Computed values

NaSbTe$_2$ (No. 156) was studied in DFT (PBEsol), where its theoretical band gap E$_g$ equals 0.44 eV. As measured, NaSbTe2 (alloy, Fm-3m) has a band gap of 0.47 eV.

Within RPBE, NbHf$_3$N$_4$ (No. 166) ((0001) plane strained biaxially by -2%) is found to have a theoretical band gap E$_g$ of 0.00 eV.

Within SCAN, MnNaCsH$_6$ (No. 216) is found to have a net magnetic moment μ of 0.33 μB per atom.

Within DFT (PBE), Zn$_2$ScTe$_3$F (No. 187) (remark: doubtful: it includes the strain energy of another functional's geometry) is found to have a formation energy from the elements of -0.99 eV per atom.